{"compound": "vanadium(III) oxide", "space_group": "C2/c", "method": "r2SCAN+U", "volume [Å³/atom]": 10, "measured": "volume = 10.01 Å³/atom (diffraction)"}
{"compound": "silver zinc carbide AgZn₅C₃", "space_group": "P1̄", "method": "r2SCAN", "formation energy from the elements [eV/atom]": 0.0}
{"compound": "NaRuSiO₅", "space_group": "C2/c", "method": "r2SCAN", "site magnetic moment (max.) [μ_B]": 1.34, "saturation magnetic polarisation Js [T]": 0.00, "energy of the lowest non-ferromagnetic order relative to the ferromagnetic state [meV per magnetic atom]": -197}
{"compound": "Li₅BeMn₂N₃S(110) surface", "space_group": "Pc", "method": "r2SCAN", "remark": "may be polar", "surface energy σ [J m⁻²]": 0.8}
{"compound": "Bi2RuO7", "space_group": "C2/c", "method": "r2SCAN+rVV10", "formation energy from the elements [eV/atom]": -0.9}
{"compound": "indium thorium molybdenum nitride InThMo₂N₅", "space_group": "R3", "method": "r2SCAN+rVV10", "formation energy from the elements [eV/atom]": -0.8}
{"compound": "zinc zirconium oxide Zn₂ZrO₄", "space_group": "Cc", "method": "r2SCAN", "volume [Å³/atom]": 12}
{"compound": "copper titanium sulfide CuTiS₂", "space_group": "P3̄", "method": "r2SCAN+rVV10", "volume [Å³/atom]": 17}
{"compound": "WNi3Cu2", "space_group": "Pmc21", "method": "r2SCAN", "volume [Å³/atom]": 12}
{"compound": "barium chloride", "space_group": "R3̄m", "system": "temperature: 300", "method": "PET-OMAD, anharmonic (SCPH), on a structure that the potential relaxed and DFT didn't", "static frequency of the softest supercell mode at 300 K from SCPH with an MLIP [cm^-1]": -12, "static frequency of the softest cell-doubling mode at 300 K (SCPH, machine-learned potential) [cm^-1]": -12, "static frequency of the lowest-lying zone-centre optic mode, provided it is polar, at 300 K by SCPH with a machine-learning interatomic potential [cm^-1]": 33, "lattice anharmonicity σ for thermal plus zero-point displacements at 300 K by SCPH with a machine-learning force field": 0.72, "σ^A (300 K, SCPH, MLIP, no zero-point motion)": 0.72}
{"compound": "C₄₂H₂₂O₂N₆S₈(010) surface", "space_group": "P1̄", "method": "r2SCAN+rVV10", "surface energy σ [J m⁻²]": 0.2}
{"compound": "barium lanthanum oxide BaLaO₂", "space_group": "P2₁/m", "method": "r2SCAN", "formation energy from the elements [eV/atom]": -3.0}
{"compound": "K₂ReCl₂F₄", "space_group": "P2₁", "method": "r2SCAN", "volume [Å³/atom]": 22}
{"compound": "dihafnium silicide(115) surface", "space_group": "Fddd", "method": "r2SCAN", "surface energy σ [J m⁻²]": 2.5}
{"compound": "ScZrPt2GeAs", "space_group": "P21/m", "method": "r2SCAN+D4", "bulk modulus K [GPa]": 166}
{"compound": "Fe₈Ge₂Si₉", "space_group": "P4̄c2", "method": "r2SCAN", "net magnetic moment μ [μ_B/atom]": 0.0}